DFT results

Compound, Space group, Case, Functional, Remark, Result, experiment
monoclinic ordered ZnSe0.75S0.25, Cm, -, PBEsol, -, mass density 5.097 g/cc; mean NN distance 2.383 angstrom; cell length a 14.60 angstrom; b-axis lattice constant 3.931 angstrom; cell parameter along the c axis 6.808 angstrom; angle β between the conventional lattice vectors a and c 117.8 °, -
rhombohedral lithium antimonate, R-3, "(11-20)-oriented surface, 10.4 Å film", PBEsol, -, electron affinity 5.08 eV, -
In3Al2P5, Imm2, "neutral P vacancy (site 1 of 3), 30-atom cell", r2SCAN, -, total magnetization of the cell 1 μB; largest single-site spin moment (m_max) 0.103 μB, -
cubic tin telluride, -, "(110)-oriented surface, 6.8 Å film", r2SCAN, -, work function 4.45 eV, "SnTe (Fm-3m): work function = 5.1 eV (8e+20 carriers per cm³, p-type, from Al-Al2O3-SnTe junction, tunnelling)"
Sr2TiSnO6, I4/m, "neutral O vacancy (6-fold site), 30-atom cell, from the pure elements", PBE, doubtful: it includes the strain energy of another functional's geometry, ΔE_f 4.20 eV, -
orthorhombic NiPdSi2, Pmn21, "(100)-oriented surface, 8.5 Å film", PBEsol, -, density of states within about 0.2 eV of the Fermi energy 0.415 states/eV per atom, -
orthorhombic Ti2WMoSi4, Pmm2, -, r2SCAN, -, density of states within about 0.4 eV of the Fermi energy 0.406 states/eV per atom, -
M'-type yttrium tantalate, -, "substitutional N on the O site (4-fold site), 6.25% N", HSE06@PBE, -, theoretical largest spacing between adjacent energy levels near the Fermi level 2.829 eV; theoretical HOMO-LUMO energy gap ΔE_HL 2.234 eV; total magnetization of the cell 1 μB; largest single-site spin moment (m_max) 0.224 μB, "YTaO4 (P2/c): optical gap = 5.1 eV (at an unstated temperature, from absorption and luminescence, on a powder)"
monoclinic ordered Ge0.5Si0.5O2, P21/c, "(001)-oriented surface, 4.7 Å film", rigid-ion Morse (force field), -, surface energy σ 1.69 J/m^2, -
rhombohedral Hf3Sn3N8, R-3m, -, PBEsol, -, cell length a 6.395 angstrom; cell parameter along the c axis 15.57 angstrom; mass density 9.066 g/cc; mean NN distance 2.114 angstrom; average distance from Hf to its 6 nearest neighbors 2.175 angstrom, -
CdCl2-type manganese(II) chloride, -, -, LDA (VWN)+U, not the ground state, largest single-site spin moment (m_max) 4.571 μB, -
Ge2NPO, Cc, "(010) surface, 6.2 Å film", HSE06@PBE, -, theoretical smallest direct gap 2.273 eV, -
tetragonal ordered KCl0.5I0.5, P4/mmm, -, r2SCAN, -, volume per atom 38.7 Å³/atom, -
monoclinic antimony phosphate, P21/m, -, LDA, -, theoretical band-gap energy 4.00 eV, -
ScAl2N3, P63mc, "neutral Sc interstitial, 48-atom cell, from the pure elements", MACE-MPA-0 (machine-learned potential), -, ΔE_f 3.69 eV, -
monoclinic ordered Mg0.5Zn0.5O, C2/m, "(010)-oriented surface, 7.5 Å film", HSEsol, -, theoretical band-gap energy 2.37 eV, "Mg0.5Zn0.5O (alloy): band gap = 4.5 eV (film, metastable solid solution)"